{"compound": "HfZr₂TiN₄", "space_group": "Pmm2, orthorhombic", "method": "vdW-DF2", "density of states within about 0.2 eV of the Fermi energy [states/eV per atom]": 0.378}
{"compound": "Cu₃Co", "space_group": "Pmmm, orthorhombic", "method": "PBEsol", "V/N [Å³/atom]": 11.1}
{"compound": "Hf₄Ru", "space_group": "I4/m, tetragonal", "method": "optPBE-vdW", "V/N [Å³/atom]": 20.2}
{"compound": "In6NP4As", "space_group": "P3m1", "system": "at 0.5 GPa", "method": "optPBE-vdW", "remark": "without LO-TO splitting", "top zone-centre optical mode [1/cm]": 464}
{"compound": "W2N", "space_group": "R-3m", "system": "at 8 GPa", "method": "r2SCAN+SOC", "V/N [Å³/atom]": 11.8}
{"compound": "B3 BeS", "system": "ε_biax = +3% in the (001) plane, all other strains zero", "method": "PET-OMat-S (machine-learned potential)", "E_strained − E_unstrained [meV per atom]": 16.62, "half-trace of the in-plane stress tensor (compression negative) [GPa]": 5.794}
{"compound": "2H-MoTe₂", "system": "[11̄00] axis strained uniaxially by -0.5%", "method": "r2SCAN+rVV10", "remark": "without LO-TO splitting", "top zone-centre optical mode [1/cm]": 294, "measured": "unstrained MoTe2 (P63/mmc): highest zone-centre phonon = 290 cm⁻¹ (micro-Raman)"}
{"compound": "YCa2SbO6", "space_group": "R3", "method": "HSE06+BSE", "binding energy Eb of the lowest-energy direct exciton [eV]": 1.106, "energy of the lowest optically active exciton [eV]": 5.216, "n at 589 nm including e–h interaction": 1.959}
{"compound": "CsKPdGe2", "space_group": "P-6m2", "method": "SCAN", "calculated bandgap [eV]": 0.52}
{"compound": "Sr₃Be₃Sb₂AsH₃", "space_group": "R3, rhombohedral", "method": "HSE06", "ΔH_mix relative to SrBeAsH (P3m1) and SrBeSbH (P3m1) [meV per atom]": 6.834}
{"compound": "CsAuF₆", "space_group": "R3̄m, rhombohedral", "system": "biaxial ε∥ = +0.5%, (0001) plane", "method": "r²SCAN", "E_strained − E_unstrained [meV per atom]": 0.114, "half-trace of the in-plane stress tensor (compression negative) [GPa]": 0.194}
{"compound": "Pd", "space_group": "R3̄m, rhombohedral", "method": "PBEsol+DMFT", "largest persistent d-electron local moment in the paramagnet [μB]": 0.142, "largest instantaneous d-electron local moment [μB]": 0.735, "quasiparticle mass enhancement": 1.303}